DFT results

boron nitride (space group P-6m2) | r²SCAN+rVV10 | wavenumber of the lowest-lying optical phonon at the Brillouin zone centre (negative if imaginary): 53.92 cm-1
PdSnSe2 (space group R-3m) | PET-OMAD-S (machine-learned potential) | wavenumber of the lowest-lying optical phonon at the Brillouin zone centre (negative if imaginary): 92.69 cm-1
AgSbO3 (space group C2/m) | PET-OMAD-S (machine-learned potential) | wavenumber of the lowest-lying optical phonon at the Brillouin zone centre (negative if imaginary): 58.89 cm-1
CuO (space group P42/mmc), -0.8% uniaxial strain along [100] | LDA | wavenumber of the lowest-lying optical phonon at the Brillouin zone centre (negative if imaginary): 179.8 cm-1
Ru2AlSi (space group Fm-3m), +1% uniaxial strain along [110] | PBEsol | wavenumber of the lowest-lying optical phonon at the Brillouin zone centre (negative if imaginary): 185.9 cm-1
MoPt<sub>2</sub> (space group Immm), ε<sub>biax</sub> = +0.8% in the (100) plane | HSE06 | wavenumber of the lowest-lying optical phonon at the Brillouin zone centre (negative if imaginary): 109.3 cm-1
gamma-molybdenum monocarbide, ε<sub>biax</sub> = +2% in the (0001) plane | HSE03 | wavenumber of the lowest-lying optical phonon at the Brillouin zone centre (negative if imaginary): 519.5 cm-1
ScCu<sub>4</sub>Ga (space group F-43m) | HSE06 | wavenumber of the lowest-lying optical phonon at the Brillouin zone centre (negative if imaginary): 82.87 cm-1
Al2PSb (space group R3m), +2.25% uniaxial strain along [0001], other dimensions held | PBEsol | wavenumber of the lowest-lying optical phonon at the Brillouin zone centre (negative if imaginary): 44.02 cm-1
PbSn5Se6 (space group C2/m), +2.4% shear strain between [001] and [010] | PET-OMat-S (machine-learned potential) | wavenumber of the lowest-lying optical phonon at the Brillouin zone centre (negative if imaginary): -43.09 cm-1
magnesium metastannate (space group P2<sub>1</sub>/m), ε = -2.4% along [010], all other strain components zero | HSE06 | wavenumber of the lowest-lying optical phonon at the Brillouin zone centre (negative if imaginary): 95.45 cm-1
MgSnTe<sub>2</sub> (space group R-3m), under 0.5 GPa | PBEsol | wavenumber of the lowest-lying optical phonon at the Brillouin zone centre (negative if imaginary): 50.47 cm-1
TiSiC2 (space group P-4m2) | PBEsol | wavenumber of the lowest-lying optical phonon at the Brillouin zone centre (negative if imaginary): 255.5 cm-1 | directionally averaged lattice thermal conductivity κ<sub>L</sub> at room temperature: 80.89 W m⁻¹ K⁻¹ | κ<sub>L</sub> (⊥ c, 300 K): 96.94 W m⁻¹ K⁻¹ | orientation-averaged phonon thermal conductivity at room temperature for isotopically pure material: 87.75 W m⁻¹ K⁻¹
TaW<sub>4</sub> (space group I4/m) | MACE-MPA-0 (machine-learned potential) | wavenumber of the lowest-lying optical phonon at the Brillouin zone centre (negative if imaginary): 144.2 cm-1
Al4TiSnO10 (space group Amm2) | r2SCAN | wavenumber of the lowest-lying optical phonon at the Brillouin zone centre (negative if imaginary): 145.5 cm-1
2H-tungsten diselenide (space group P6<sub>3</sub>/mmc), +1.5% [11-20]/[0001] shear strain | r²SCAN+D3(BJ) | wavenumber of the lowest-lying optical phonon at the Brillouin zone centre (negative if imaginary): 21.93 cm-1 | directionally averaged lattice thermal conductivity κ<sub>L</sub> at room temperature: 39.05 W m⁻¹ K⁻¹ | κ<sub>L</sub> (⊥ c, 300 K): 57.31 W m⁻¹ K⁻¹ | κ<sub>L</sub> along the c axis at room temperature: 2.521 W m⁻¹ K⁻¹ | orientation-averaged phonon thermal conductivity at room temperature for isotopically pure material: 42.10 W m⁻¹ K⁻¹; vs lab value: unstrained WSe2 (P63/mmc): thermal conductivity = 40 W/(m K) (in the basal plane, 295 K, time-domain thermoreflectance), thermal conductivity = 2.2 W/(m K) (along c, 295 K, time-domain thermoreflectance)
ZnInGe3 (space group Cm) | HSE06 | wavenumber of the lowest-lying optical phonon at the Brillouin zone centre (negative if imaginary): 37.76 cm-1
AgCu2AsO4 (space group I-42m) | r2SCAN | wavenumber of the lowest-lying optical phonon at the Brillouin zone centre (negative if imaginary): -106.6 cm-1
CsSnCl2Br (space group Cm) | SOGGA | wavenumber of the lowest-lying optical phonon at the Brillouin zone centre (negative if imaginary): 36.16 cm-1
L12 Pt<sub>3</sub>Ag, ε<sub>biax</sub> = +2.4% in the (001) plane, all other strains zero | EAM (force field) | wavenumber of the lowest-lying optical phonon at the Brillouin zone centre (negative if imaginary): 73.80 cm-1
Hg<sub>2</sub>AsI<sub>2</sub> (space group P-1), under 2 GPa | r²SCAN+D3(BJ) | wavenumber of the lowest-lying optical phonon at the Brillouin zone centre (negative if imaginary): 29.11 cm-1
Mg<sub>2</sub>YCu<sub>2</sub> (space group I4/mmm), fixed Mg<sub>2</sub>YPd<sub>2</sub> cell | SevenNet-0 (machine-learned potential) | wavenumber of the lowest-lying optical phonon at the Brillouin zone centre (negative if imaginary): 83.62 cm-1
Pb<sub>4</sub>Se<sub>2</sub>STe (space group Cm), +1% uniaxial deformation along [001] | GFN1-xTB (tight binding) | wavenumber of the lowest-lying optical phonon at the Brillouin zone centre (negative if imaginary): 32.42 cm-1
TiRhSn (space group P6<sub>3</sub>/mmc) | PET-OMAD-S (machine-learned potential) | wavenumber of the lowest-lying optical phonon at the Brillouin zone centre (negative if imaginary): 61.38 cm-1
ZnNiCu (space group Imma) | PET-OMat-S (machine-learned potential) | wavenumber of the lowest-lying optical phonon at the Brillouin zone centre (negative if imaginary): -53.53 cm-1
hexagonal-diamond germanium, ε<sub>biax</sub> = -1.2% in the (11-20) plane | GFN1-xTB (tight binding) | wavenumber of the lowest-lying optical phonon at the Brillouin zone centre (negative if imaginary): 46.46 cm-1
Zn<sub>2</sub>SnTe<sub>2</sub>Se<sub>2</sub> (space group P2), under 4 GPa | PET-MAD-S 1.6 (machine-learned potential) | wavenumber of the lowest-lying optical phonon at the Brillouin zone centre (negative if imaginary): 51.33 cm-1
A15 Ta<sub>3</sub>Au, ε<sub>biax</sub> = +1% in the (001) plane | HSE06 | wavenumber of the lowest-lying optical phonon at the Brillouin zone centre (negative if imaginary): 73.20 cm-1
CuHg<sub>2</sub>AlS<sub>4</sub> (space group I-42m) | MACE-MPA-0 (machine-learned potential) | wavenumber of the lowest-lying optical phonon at the Brillouin zone centre (negative if imaginary): 41.46 cm-1
La<sub>3</sub>As<sub>2</sub>P (space group P-3m1) | HSE06 | wavenumber of the lowest-lying optical phonon at the Brillouin zone centre (negative if imaginary): 80.42 cm-1
InGaS<sub>2</sub> (space group P2<sub>1</sub>/m), ε<sub>biax</sub> = +2.4% in the (010) plane | LDA | wavenumber of the lowest-lying optical phonon at the Brillouin zone centre (negative if imaginary): 35.74 cm-1
Ti<sub>2</sub>TaW<sub>5</sub> (space group C2/m), ε<sub>biax</sub> = +4.5% in the (001) plane | r2SCAN | wavenumber of the lowest-lying optical phonon at the Brillouin zone centre (negative if imaginary): 107.9 cm-1